Crystal	Space group	System	measured	Theory	Average volume per atom [Å3/atom]
SnSi4C	P3m1	-	-	r2SCAN meta-GGA	18.8
WMoN2 (tungsten molybdenum nitride)	Pmma	-	-	PET-OMat-S (machine-learned potential)	10.1
SrV2Rh2 intermetallic	Fddd	-	-	DFT (PBE)	20.4
Cd6SSe5	R3	-	-	Stillinger-Weber (force field)	27.2
Zn2SSe	P-4m2	-	-	SevenNet-l3i5 (machine-learned potential)	21.9
LiNbO3-type ZnSnO3	R3c	-2% uniaxial strain along [11-20]	-	rigid-ion Morse (force field)	10.9
rock-salt yttrium monoselenide	-	biaxial ε_∥ = -2.4%, (001) plane	unstrained YSe (Fm-3m): volume = 23.76 Å³/atom (diffraction)	r2SCAN+SOC	22.9
Zr2NbN3 (zirconium niobium nitride)	I4/mmm	-	-	DFT (PBE)	11.7
Ag2CuAl9 intermetallic	P4/mmm	biaxial ε_∥ = +1.6%, (001) plane	-	r2SCAN meta-GGA	16.1
ScInAl2N4	I-4	-1% biaxial strain in the (001) plane	-	DFT (PBEsol)	12.4
W4BSe	I-4m2	-	-	DFT (PBE)	15.3
AlB5P6	Cm	[100] axis strained uniaxially by +0.8%	-	GFN1-xTB (tight binding)	13.5
manganese aluminum (MnAl)	Pm-3m	-	-	DFT (PBEsol)	12.4
TiAl	R-3m	-	-	EAM (force field)	16.5
Cr3Si-type V3Pt	-	-	volume = 13.89 Å³/atom (diffraction)	DFT (PBEsol)	13.4
AgInPBr	P2/m	at a pressure of 6 GPa	-	PET-OMAD-S (machine-learned potential)	20.0
VMn intermetallic	Pm-3m	-	volume = 12.19 Å³/atom (diffraction)	DFT (PBE)	11.8
ScCu2InO4 (scandium copper indium oxide)	P-3m1	[1-100] axis strained uniaxially by -2%	-	DFT (PBE)	13.5
Mn2AsBr	P3m1	at 1 GPa	-	rVV10	22.6
InZn3	Pmm2	-	-	MACE-MPA-0 (machine-learned potential)	18.8
SrSc2NbO6	R32	at 4.5 GPa	-	BLYP	13.0
Sc2BN3	P3m1	-	-	LAK	12.3
Sb4SeTe5	R-3m	biaxial ε_∥ = -0.75%, (001) plane	-	PET-OMat-S+D3(BJ) (machine-learned potential)	30.9
HfSnSi2O8	I-4m2	-1.5% uniaxial strain along [001]	-	MACE-MPA-0 (machine-learned potential)	10.9